alpha-Bi, (101̄1) face, 15.1 Å thin film / DFT (PBE) (remark: doubtful) / density of states N(E) averaged over approximately E_F ± 0.2 eV 0.219 states/eV per atom
ScAlIn2O6 (R3), Y substituting for Al, 1 in 4 / SevenNet-0 (machine-learned potential) / ΔE_sub -1.08 eV
GaAl2SbAs2 (I-4m2) / PET-OMat-S (machine-learned potential) / volume per atom 25.8 A^3/atom
YAl₃N₄ (I4/mmm) / RPBE (remark: doubtful: it includes the strain energy of another functional's geometry) / ΔH_f -1.07 eV atom⁻¹
HfGa2-type TiAl₂ / EAM (force field) / volume per atom 16.6 A^3/atom; vs measured: TiAl2 (Cmmm): volume = 16.09 Å³/atom (diffraction)
MoSSe (P3m1), Va_Se[0] (site 2 of 4), 36-atom supercell, referenced to the pure elements / DFT-LDA (remark: doubtful: it includes the strain energy of another functional's geometry) / ΔE_f 2.90 eV
SnGeO₄ (I4₁/a) / HSE06@PBE / theoretical band gap E_g 3.03 eV
Sr₂Co₂O₅ (P4/mmm), Va_Sr[0], 36-site supercell / DFT (PBE) / mean radial shift ⟨Δr⟩ of the defect's first neighbours (negative if inward) 0.056 Å / maximum atomic displacement in the host lattice 0.150 Å
HfZr₂N₃ (Immm), (001) face, 4.8 Å thin film / DFT (PBEsol) / surface energy σ 2.90 J/m²
Mg2ZnO3 (P21/m) / RPBE / theoretical band gap E_g 2.74 eV
Cu₂Sb₂Se₅ (P3̄m1), free-standing 2D crystal, number of layers: 1 / PBE+D3(BJ) / ΔH_f -0.10 eV atom⁻¹
Fe₂O₃ (R3̄c), (0001) face, 8.8 Å thin film / DFT (PBE) (remark: doubtful: it includes the strain energy of another functional's geometry) / surface energy σ 1.10 J/m²; vs measured: Fe2O3 (haematite, R-3c): mean surface energy = 1.357 J/m² (surface free energy in vacuo)
Hf₂ZrTiO₈ (I4̄2m), Oᵢ[0], 24-atom supercell, referenced to the pure elements / r2SCAN meta-GGA / ΔE_f 1.85 eV
Tl₂SnCl₆ (Fm3̄m) / WC / ΔH_f -1.03 eV atom⁻¹
Al2CO (P-6m2), neutral C vacancy, 32-atom cell / DFT-LDA (remark: doubtful) / net magnetic moment of the simulation cell (spin only) 0.449 Bohr magnetons / max. atomic spin moment m_s 0.045 Bohr magnetons
SnSi₅C₆ (Cm), P_C (site 4 of 6), site fraction 1/12 / rVV10 (remark: doubtful: it includes the strain energy of another functional's geometry) / ΔE_sub 2.75 eV
NbMo₅ (Cmmm), (010) face, 20.0 Å thin film / DFT (PBE) / density of states N(E) averaged over approximately E_F ± 0.2 eV 0.645 states/eV per atom
low cristobalite (SiO₂), (100) face, 7.5 Å thin film / PBE+D3(BJ) / ionization potential 8.02 eV; vs measured: SiO2 (amorphous): ionisation energy = 9.4 eV
Ga₂Al₂As₃Sb (C2), P_As (site 1 of 2), site fraction 1/12 / DFT (PBEsol) / lattice parameter a 12.87 Å / lattice parameter b 5.783 Å / unit-cell edge length c 5.784 Å / mean dopant-site bond length (CN = 4) 2.383 Å / ΔV_atom/V_atom -0.756 %
WMoO6 (Pmn21) / rev-vdW-DF2 / hole eff. mass (directional harmonic avg.) 1.850 m_e
2H-SiC (P63mc), (10-10) surface, 16.0 Å film, hydrogen-capped / HSE06 hybrid DFT / CBM depth below vacuum 2.05 eV
CrP, (001) film, about 9 Å thick / DFT (PBEsol) (remark: doubtful) / theoretical band gap E_g 0.00 eV
bcc Fe (Im3̄m) / DFT (PBE) / density of states N(E) averaged over approximately E_F ± 0.4 eV 0.931 states/eV per atom / spin polarization around the Fermi energy 30.10 % / max. atomic spin moment m_s 2.102 Bohr magnetons; vs measured: ordered moment = 2.175 μB (α, for Fe, 300 K, spin moment)
ScGa₂In₃N₆ (C2/m) / PET-OMAD-S+D3(BJ) (machine-learned potential) / volume per atom 11.1 A^3/atom
luzonite AlGa3As4 (P-43m), neutral Al vacancy, 64-atom cell, from the pure elements / r2SCAN meta-GGA (remark: doubtful) / ΔE_f 4.16 eV
Pt₆Li₃Pd (Pm) / PET-OMat-S (machine-learned potential) / bulk elastic modulus 149 GPa
rock-salt InP (Fm-3m) / DFT (PBEsol) / lattice parameter a 5.458 Å
Co4GeSi3 (R3), Mn substituting for Co (next to 6 Co, 1 Ge and 6 Si), 1 in 16 / DFT-LDA (remark: doubtful: the moment doesn't fit the electron count, so bands are partly filled on this k-mesh) / net magnetic moment of the simulation cell (spin only) 1.816 Bohr magnetons / max. atomic spin moment m_s 0.859 Bohr magnetons
baddeleyite-type TiO₂ (P2₁/c), (010) face, 9.7 Å thin film / RPBE / ionization potential 3.71 eV; vs measured: TiO2 (anatase, I41/amd): ionisation energy = 7.3 eV (valence band maximum relative to vacuum)
NiCu₆, (001)-oriented film, film thickness ~8 Å, {311}-oriented with respect to the parent cubic axes, Ru in place of the outermost Cu / DFT-LDA / density of states N(E) averaged over approximately E_F ± 0.2 eV 1.483 states/eV per atom / spin polarization around the Fermi energy -6.26 % / max. atomic spin moment m_s 0.142 Bohr magnetons
MnFeNi (P3m1), (11-20) surface, 3.6 Å film / DFT-LDA (remark: doubtful) / workfunction 4.41 eV
BaZrO₃ (I4/mcm), Va_Zr[0], 30-atom supercell, referenced to the pure elements / SevenNet-0 (machine-learned potential) / ΔE_f 15.64 eV